SrAg2Si2 [I4/mmm] by HSE => calculated energy band gap 0.0 eV
selenium(VI) oxide [P6322] by PBEsol+D3(BJ) => calculated energy band gap 0.0 eV
Ag4Au4SeS3 [Cm] by GGA-PBEsol (remark: doubtful: the gap is so narrow that the bands may be crossed or inverted) => calculated energy band gap 0.1 eV
KNaHfF6 [P312] by GGA-PBEsol => calculated energy band gap 7.2 eV
B2PSb [R3m], at a pressure of 8 GPa by GGA-PBEsol => calculated energy band gap 0.2 eV
HfNbW2C4 [Pmm2] by r2SCAN+SOC => calculated energy band gap 0.0 eV
Mg2Zn3CdSe2Te4 [C2] by DD-r2SCANH => calculated energy band gap 2.5 eV
ordered Sn0.25Si0.375Ge0.375 [Cm] by HSE => calculated energy band gap 0.7 eV
M-YTaO4 [C2/c], +1% uniaxial strain along [100] by MS1 => calculated energy band gap 4.5 eV; vs measured: unstrained YTaO4 (C2/c): band gap = 5.0 eV (transmittance)
TlLaTe2 [R3m], in the unit cell of KLaTe2 by PBE0 => calculated energy band gap 2.3 eV
lithium niobate-type zinc metagermanate by BEEF-vdW => calculated energy band gap 1.4 eV
NbTiMn4 [F-43m], in the unit cell of HfTiMn4 by LDA => calculated energy band gap 0.0 eV
sulfurous anhydride [Aea2] by PBE0-1/3 => calculated energy band gap 6.1 eV
MgZrNi2 [Fm-3m], under +1.5% shear between [001] and [110] by GGA-PBEsol => calculated energy band gap 0.0 eV
ordered Ge0.5Si0.5C [P-4m2], at a pressure of 5 GPa by GFN1-xTB (tight binding) => calculated energy band gap 2.2 eV
NiTeSe [P3m1] by HISS => calculated energy band gap 0.0 eV
NiAs-type aluminium arsenide, (0001) plane strained biaxially by +2.4% by HSE => calculated energy band gap 0.0 eV; vs measured: unstrained AlAs (F-43m): band gap = 2.16 eV (298 K)
MnCoNiSn [F-43m], in the unit cell of MnCoNiAl by HSE => calculated energy band gap 0.0 eV
TiGe3C4 [R3m], in the unit cell of TiSi3C4 by HSE => calculated energy band gap 1.6 eV
MnAlSn [Pnma] by HSEsol => calculated energy band gap 1.8 eV
HfMoSi2C4 [P3m1], (0001) plane strained biaxially by +2%, remaining dimensions unchanged by LDA+SOC => calculated energy band gap 0.0 eV
Tl3VSe4 [I-43m] by PBEsol+DMFT => calculated energy band gap 1.6 eV
perovskite KZnF3 [Pm-3m], -1.5% biaxial strain in the (001) plane by evGW0@PBEsol => calculated energy band gap 8.4 eV
potassium aurate(III) [Cmcm] by r²SCAN => calculated energy band gap 1.9 eV